DFT results

Task: estimate the DFT-PBEsol result for ScIn3Ga2N6 (space group P3m1).
Answer: formation energy -0.4 eV per atom

Task: estimate the PET-MAD-S 1.6 (machine-learned potential) result for KGeH<sub>3</sub> (potassium germyl) (space group P2<sub>1</sub>/m, no. 11).
Answer: formation energy -0.2 eV per atom

Q: What does DFT (r2SCAN) give for KTlCu<sub>2</sub>BrCl<sub>3</sub> (space group P1, no. 1)?
A: The formation energy is -1.1 eV per atom.

Q: What does DFT-PBEsol give for KLaSn2O6 (space group C2/m)?
A: The formation energy is -2.1 eV per atom.

Q: What does optB86b-vdW give for L12 Pt<sub>3</sub>Mg?
A: The formation energy is -0.6 eV per atom.
When Pt3Mg (Pm-3m) is measured, the formation enthalpy is -178 kJ/mol, or -0.4612 eV/atom (powder, 298 K, solution calorimetry in tin).

Task: estimate the DFT (r2SCAN) result for In<sub>2</sub>Al<sub>4</sub>Sb<sub>3</sub>As<sub>3</sub> (space group P3m1, no. 156).
Answer: formation energy -0.3 eV per atom

Task: estimate the DFT (r2SCAN) result for Ba<sub>2</sub>SeH<sub>2</sub> (space group I4/mmm, no. 139).
Answer: formation energy -1.3 eV per atom

Task: estimate the PET-OMat-S+D3(BJ) (machine-learned potential) result for Li2MgGeSe2S2 (space group C2).
Answer: formation energy -1.0 eV per atom

Q: What does rVV10 give for HgPtCl6 (space group C2/m)?
A: The formation energy is -0.6 eV per atom.

Q: What does hybrid DFT (HSE06) give for Cd<sub>5</sub>ZnS<sub>4</sub>Te<sub>2</sub> (space group P3m1, no. 156)?
A: The formation energy is -0.6 eV per atom.

Q: What does rMS-RPBEl give for ZrMoP (space group P-62m, no. 189)?
A: The formation energy is -1.0 eV per atom.

Q: What does hybrid DFT (HSE06) give for SrMnCoP<sub>2</sub> (space group I-4m2, no. 119)?
A: The formation energy is -0.4 eV per atom.

Q: What does MS1 give for Hf<sub>2</sub>MoSb (space group P4/mmm, no. 123)?
A: The formation energy is -0.4 eV per atom.

Q: What does RPA@r2SCAN give for Ca<sub>2</sub>Ni<sub>3</sub> (space group P-3m1, no. 164)?
A: The formation energy is 0.0 eV per atom.

Task: estimate the DFT-PBEsol result for In5Zn (space group Cmmm).
Answer: formation energy 0.1 eV per atom

Task: estimate the DFT (r2SCAN) result for CaTaNbO<sub>6</sub> (space group Cm, no. 8).
Answer: formation energy -3.2 eV per atom

Task: estimate the DFT (LDA) result for CrMn<sub>2</sub>Pd (space group Fm-3m, no. 225) (remark: doubtful).
Answer: formation energy 0.3 eV per atom

Task: estimate the hybrid DFT (HSE06) result for BaZrTe<sub>3</sub> (space group Cmmm, no. 65).
Answer: formation energy -1.3 eV per atom

Task: estimate the SCAN result for NbTi3C4 (space group Pmmm) (remark: doubtful: it includes the strain energy of another functional's geometry).
Answer: formation energy -1.0 eV per atom

Q: What does DFT (r2SCAN) give for Ag<sub>3</sub>As (silver arsenide) (space group Pmmn, no. 59)?
A: The formation energy is 0.1 eV per atom.

Q: What does MACE-MPA-0 (machine-learned potential) give for MgZnO<sub>2</sub> (space group P3m1, no. 156)?
A: The formation energy is -2.2 eV per atom.

Task: estimate the OFR2 result for In<sub>3</sub>PSb<sub>2</sub> (space group P3m1, no. 156).
Answer: formation energy -0.2 eV per atom

Task: estimate the SevenNet-0 (machine-learned potential) result for TaAsSe (space group Pbcm, no. 57).
Answer: formation energy -0.5 eV per atom

Task: estimate the SCAN+rVV10 result for HfPdGa (space group P-6m2, no. 187).
Answer: formation energy -0.8 eV per atom